DFT results

Formula, Symmetry, Case, Method, Remark, Result, experiment
HfZr5N6, Cm, "-2.4% biaxial strain in the (001) plane, other dimensions held", PBEsol, -, mean distance to the nearest neighbour 2.217 Å; shortest distance from Zr to its first shell of neighbours 2.218 Å; longest distance from Zr to its first shell of neighbours 2.293 Å, -
1T-HfSe2, P-3m1, "+1.6% biaxial strain in the (0001) plane, other dimensions held", optB88-vdW, -, lowest optical phonon at the zone centre (negative if imaginary) 86.38 cm⁻¹, -
ZnSnS3, #156, P3m1 symmetry prior to optimization, PBE+D3(BJ), -, lattice constant a 3.767 Å; lattice constant c 9.036 Å; density 4.190 g/cm³; mean distance to the nearest neighbour 2.446 Å; shortest distance from Sn to another atom 2.602 Å, -
Ag2BiNbO6, #148, at 2 GPa, r2SCAN, -, calculated smallest direct gap 0.664 eV, -
MnMoB2, #119, lattice fixed to that of WMoB2, PBE, -, magnetic moment 0.49 μB per atom, -
zincblende cadmium sulfide, #216, -3% biaxial strain parallel to (001), PET-OMat-S (machine-learned potential), -, volume 25.6 Å³ per atom, unstrained CdS (F-43m): volume = 24.81 Å³/atom (diffraction)
Ge2SbGaTe5, #156, at 4 GPa, rev-vdW-DF2, -, density of states within about 0.2 eV of the Fermi level 0.289 states/eV per atom, -
gallium arsenide, -, -, WC, doubtful: the gap is so narrow that the bands may be crossed or inverted, calculated smallest direct gap 0.094 eV, "band gap = 1.42 eV (sphalerite, 298 K)"